{"formula": "CsRbSn2O3", "sg": "R-3m, rhombohedral", "case": "-1.6% biaxial strain in the (10-10) plane", "xc": "HSE06 hybrid DFT", "volume [Å³/atom]": 25}
{"formula": "YCuOSe", "sg": "P4/nmm, tetragonal", "case": "at 7.5 GPa", "xc": "SevenNet-l3i5 (machine-learned potential)", "volume [Å³/atom]": 15}
{"formula": "Na2MgC2O6", "sg": "R-3m, rhombohedral", "xc": "MACE-MPA-0 (machine-learned potential)", "volume [Å³/atom]": 11, "experiment": "Na2MgC2O6 (R-3): volume = 10.54 Å³/atom (diffraction)"}
{"formula": "In3Al2As3Sb2", "sg": "R3m, rhombohedral", "xc": "PET-OMat-S (machine-learned potential)", "volume [Å³/atom]": 30}
{"formula": "V2Ni", "sg": "Fmmm", "xc": "r2SCAN+rVV10", "volume [Å³/atom]": 12}
{"formula": "CaPdAlSi2", "sg": "I-4m2, tetragonal", "xc": "r2SCAN+SOC", "volume [Å³/atom]": 18}
{"formula": "IrNi5", "sg": "Cmmm, orthorhombic", "case": "-2.25% biaxial strain in the (010) plane", "xc": "DFT (PBEsol)", "volume [Å³/atom]": 11}
{"formula": "BaGa", "sg": "R-3m, rhombohedral", "case": "-3% uniaxial strain along [11-20]", "xc": "r2SCAN meta-GGA", "volume [Å³/atom]": 39}